Computed values

Q: What does rVV10 give for a (001)-oriented orthorhombic Ti2ZnN surface in Cmcm (d_slab = 6.2 Å)?
A: The WF is 4.05 eV.

Task: estimate the rVV10 result for the point defect Nb_{Hf} (site 1 of 2) in monoclinic TiHf2TaSe8 in P2/m (1-in-4 replacement).
Answer: average DOS within approximately ±0.4 eV of the Fermi level 0.458 states/eV per atom

Task: estimate the DFT (r2SCAN) result for monoclinic Cd2Hg3Se2TeS2 in Pm.
Answer: volume 29.1 Å3/atom

Task: estimate the HSE06+D3(BJ) result for a neutral vanadium-on-Mo antisite defect (site 2 of 3) in trigonal Mo3VS5Se3 in P3m1 (periodic cell with 36 atoms).
Answer: average DOS within approximately ±0.4 eV of the Fermi level 0.100 states/eV per atom, spin polarization P close to the Fermi level -10.52 %, net spin magnetisation per cell 3.338 Bohr magnetons and maximum spin magnetic moment on a single atom 1.111 Bohr magnetons

Q: What does HISS give for the point defect Cu_{Ni} in orthorhombic MgNiSi in Pnma (1-in-8 replacement)?
A: The average DOS within approximately ±0.4 eV of the Fermi level is 0.265 states/eV per atom.

Q: What does DFT (PBEsol) give for the (110) surface of CoPt5Ni4 in P4/mmm (7.6 Å film)?
A: The average DOS within approximately ±0.2 eV of the Fermi level is 1.494 states/eV per atom, the spin polarization P close to the Fermi level is -48.49 % and the maximum spin magnetic moment on a single atom is 2.033 Bohr magnetons.

Q: What does DFT (r2SCAN) give for a (11-20) film of Sc2SnN (about 10 Å thick (on the ordered crystal's own axes))?
A: The average DOS within approximately ±0.2 eV of the Fermi level is 0.467 states/eV per atom.

Q: What does optPBE-vdW give for a (001) film of CeSbTe (about 9 Å thick)?
A: The average DOS within approximately ±0.2 eV of the Fermi level is 2.240 states/eV per atom, the spin polarization P close to the Fermi level is 86.38 % and the maximum spin magnetic moment on a single atom is 0.798 Bohr magnetons.

Task: estimate the BEEF-vdW result for a (10-10)-oriented rhombohedral Mg4IrRh3 surface in R-3m (d_slab = 6.3 Å).
Answer: average DOS within approximately ±0.2 eV of the Fermi level 0.847 states/eV per atom

Q: What does BEEF-vdW give for a (010)-oriented monoclinic Y6As5Bi surface in C2/m (d_slab = 18.6 Å)?
A: The average DOS within approximately ±0.2 eV of the Fermi level is 0.175 states/eV per atom.

Task: estimate the DFT (r2SCAN) result for a (100)-oriented tetragonal Cs2VCl4Br2 surface in I4/mmm (d_slab = 11.0 Å).
Answer: ⟨d_NN⟩ 2.639 Å, extent of the slab's atomic coordinates along the surface normal 10.73 Å and minimum atomic pair distance r_min 2.272 Å

Task: estimate the DFT (r2SCAN) result for cubic Ta3Ag in Pm-3n.
Answer: average DOS within approximately ±0.4 eV of the Fermi level 1.128 states/eV per atom

Task: estimate the DFT (r2SCAN) result for Ni3N in P6322.
Answer: volume 9.6 Å3/atom

Task: estimate the DFT (r2SCAN) result for the point defect Ge_{B} (next to 2 P and 2 Sb) in orthorhombic B4P2AsSb in Pmm2 (1-in-16 replacement).
Answer: ΔE_sub 2.56 eV

Q: What does DFT (PBEsol) give for a (100)-oriented tetragonal TaVSi surface in P4/nmm (d_slab = 8.8 Å)?
A: The WF is 4.45 eV.

Task: estimate the r²SCAN+D3(BJ) result for the point defect Br_{O} in tetragonal CuO in P42/mmc (1-in-16 replacement) (remark: doubtful: a missing or small moment may come from starting with too little spin, or none).
Answer: average DOS within approximately ±0.4 eV of the Fermi level 0.556 states/eV per atom

Task: estimate the DFT (r2SCAN) result for the (100) surface of Pb5Se2Te3 in I4/mmm (8.9 Å film).
Answer: γ_surf 0.25 J m-2

Task: estimate the DFT (PBEsol) result for the point defect Zn_{Pd} (11-fold site) in tetragonal VPd5As in P4/mmm (1-in-20 replacement).
Answer: average DOS within approximately ±0.4 eV of the Fermi level 0.809 states/eV per atom, spin polarization P close to the Fermi level 56.27 %, net spin magnetisation per cell 7.369 Bohr magnetons and maximum spin magnetic moment on a single atom 1.638 Bohr magnetons

Q: What does DFT (r2SCAN) give for the point defect Hf_{Pt} (site 1 of 3) in tetragonal PtS in P42/m (1-in-16 replacement)?
A: The length of lattice vector a is 6.485 Å, the unit cell dimension c is 6.634 Å, the average distance from the impurity site to the 4 nearest atoms is 2.545 Å and the change in average atomic volume is 1.354 %.

Task: estimate the DFT (PBEsol) result for a (311)-oriented L12 Pt3Ag surface (d_slab = 7.1 Å).
Answer: γ_surf 2.01 J m-2

Task: estimate the optB88-vdW result for monoclinic MgB7 in C2/m.
Answer: calculated largest E_g near the Fermi energy 1.553 eV and calculated occupied-unoccupied gap 1.553 eV
Measurements on MgB7 (Imma) find a band gap of 1.9 eV (single crystal, UV-vis spectroscopy).

Q: What does r²SCAN+rVV10 give for rhombohedral InGaSSe in R3m (remark: doubtful: it includes the strain energy of another functional's geometry)?
A: The ΔH_f is -0.69 eV/atom.

Q: What does mTASK give for tetragonal Pd2AuGa2 in P4/mbm?
A: The calculated E_g is 0.00 eV.

Task: estimate the DFT (r2SCAN) result for a (11-20)-oriented rhombohedral SnZrBr6 surface in R-3 (d_slab = 17.1 Å).
Answer: VBM depth below vacuum 6.83 eV

Task: estimate the MACE-MPA-0 (machine-learned potential) result for orthorhombic Fe2CoNi in Pmmm.
Answer: minimum optical phonon frequency ω_min at the Γ point (imaginary modes negative) 109.7 cm⁻¹

Q: What does DFT-LDA give for a (10-10)-oriented hexagonal Ca3Pd2Ga3Ge surface in P-62m (d_slab = 12.6 Å) (remark: doubtful: it includes the strain energy of another functional's geometry)?
A: The γ_surf is 1.20 J m-2.

Q: What does BEEF-vdW give for the point defect Fe_{Pt} in monoclinic La3IrPt in C2/m (1-in-6 replacement) (remark: doubtful: it includes the strain energy of another functional's geometry)?
A: The ΔE_sub is 3.04 eV.

Q: What does HISS give for a (110)-oriented orthorhombic Pd4Ag surface in Immm (d_slab = 9.0 Å) (remark: doubtful: it includes the strain energy of another functional's geometry)?
A: The γ_surf is 1.18 J m-2.

Task: estimate the DFT (PBEsol) result for tetragonal WV2O6 in P42/mnm.
Answer: average DOS within approximately ±0.4 eV of the Fermi level 0.564 states/eV per atom, spin polarization P close to the Fermi level 46.16 % and maximum spin magnetic moment on a single atom 1.286 Bohr magnetons
Measurements on it find an ordered moment of 0.9 μB (for V, neutron powder diffraction).

Q: What does hybrid DFT (HSE06) give for orthorhombic Ti2VSi6 in C222?
A: The calculated E_g is 0.00 eV.

Q: What does DFT (PBEsol) give for tetragonal Cs2LiAgCl4 in P4mm?
A: The reflectivity at 589 nm is 9.275 %, the index of refraction n for 589 nm light is 1.876, the extinction coefficient κ (λ = 589 nm) is 0.000, the index of refraction n for 193 nm light is 2.372 and the extinction coefficient κ (λ = 193 nm) is 0.530.

Task: estimate the DFT (PBEsol) result for orthorhombic Mo2WPt6Cu3 in Cmmm.
Answer: average DOS within approximately ±0.4 eV of the Fermi level 0.541 states/eV per atom, Voigt–Reuss–Hill shear modulus 121.1 GPa, E_VRH 313.8 GPa, highest phonon frequency at q = 0 for the cell used in the calculation 239.6 cm⁻¹, E_mix (ref. WPt2Cu and MoPt2Cu, both P4/mmm) -1.717 meV per atom and Poisson's ratio (Voigt–Reuss–Hill average) 0.295